Computed values

Compound & Space group & Functional & Remark & Result & experiment \\
\hline
Ba$_{2}$SnAl & No. 160 & r2SCAN & - & volume 43.8 Å³ per atom & - \\
Au$_{4}$Zn$_{4}$Ge & No. 139 & PBEsol & - & c$_{33}$ 138.1 GPa; c$_{44}$ 6.25 GPa; Poisson's ratio from the Hill-averaged bulk and shear moduli 0.468 & - \\
Mg2GeO4 & Fd-3m & r²SCAN+D3(BJ) & - & volume 9.9 Å³ per atom & volume = 10.01 Å³/atom (diffraction) \\
Co$_{3}$GaGe$_{2}$ & No. 191 & PBEsol+DMFT & - & largest local d moment surviving at long times in the paramagnet 0.265 μB; highest instantaneous on-site magnetic moment of the d electrons 1.384 μB; quasi-particle mass in units of the bare band mass 1.520 & - \\
TaWTi$_{3}$C$_{5}$ & No. 160 & PET-MAD-S 1.6 (machine-learned potential) & - & volume 10.4 Å³ per atom & - \\
SrLi2Y3S6 & C2/m & PET-OMat-S (machine-learned potential) & - & enthalpy of formation -1.94 eV/atom & - \\
Li3UO4 & I4/mmm & r2SCAN & - & highest spin moment of any atom 1.090 μB & - \\
Fe$_{3}$Ni & No. 223 & PBEsol & - & volume 11.2 Å³ per atom & - \\
Pt5Ag & Cmmm & EAM (force field) & - & lowest ω$_{opt}$(Γ) (< 0 if imaginary) 88.98 1/cm & - \\
CsGeSbI$_{6}$ & No. 162 & HSE06 & - & volume 49.0 Å³ per atom & - \\
CoRh6Ni & I4/mmm & PET-OMat-S (machine-learned potential) & - & bulk modulus B$_{0}$ 216 GPa & - \\
Sr$_{4}$CoAg$_{3}$ & No. 166 & optB86b-vdW & not the ground state & net magnetization 0.08 μB/atom & - \\